ordered Ga0.4Sc0.4Al0.2N (R3m, #160) was studied in GGA-PBEsol, where its static permittivity equals 49.2.
Within r²SCAN, AgMnSe2 (I-42d, #122) (remark: not the ground state) is found to have a net moment of 0.00 μB/atom.
RbNaSc2S4 (P-6m2) was studied in DSH, where its theoretical smallest direct gap equals 4.441 eV.
Within r²SCAN, SrMg2H6 (P-31m, #162) is found to have a mean electron mass of 0.51 m_e.
Within PET-OMAD-S (machine-learned potential), WMoRu2 (Cmmm) is found to have an energy of formation of 0.06 eV/atom.
Within GGA-PBEsol, BaPdIn (P-6m2, #187) is found to have a resistivity times mean free path, ρλ (along c) of 19.08 10⁻¹⁶ Ω m².
ordered AuSn0.5Ge0.5Br3 (R-3, #148) was studied in LDA, where its theoretical band gap equals 1.11 eV.
Within r²SCAN, Y4ZnGe3 (P4/mmm, #123) is found to have a volume of 22.5 Å³/atom.
MgYCuAs2 (Cm) was studied in r²SCAN+D3(BJ)-ATM, where its theoretical band gap equals 0.50 eV.
Within r²SCAN+D3(BJ)-ATM, Li3Lu2ScTe6 (P-31m, #162) is found to have a static permittivity of 18.5.
Ba3Cr2S6 (I4/mmm, #139) was studied in optPBE-vdW, where its net moment equals 0.55 μB/atom.
Within r²SCAN+SOC, Cs2MgPbS4 (I-42m, #121) is found to have an energy of formation of -1.08 eV/atom.
Ba3AlO (Pm-3m, #221) was studied in GGA-PBEsol, where its lowest optical phonon at the zone centre (negative if imaginary) equals 28.92 cm⁻¹.
Within B1WC, TlCl2Br (Cm, #8) (at 4.5 GPa) is found to have a theoretical band gap of 2.81 eV.
Within MACE-MPA-0 (machine-learned potential), B19 VPt (-0.8% uniaxial strain along [010]) is found to have a volume of 14.3 Å³/atom. In the lab, unstrained VPt (P4/mmm) shows a volume of 14.08 Å³/atom (diffraction).
Within r²SCAN-L, AgCu2Ga (P4/mmm, #123) (on the lattice of RhCu2Ga) is found to have a theoretical band gap of 0.00 eV.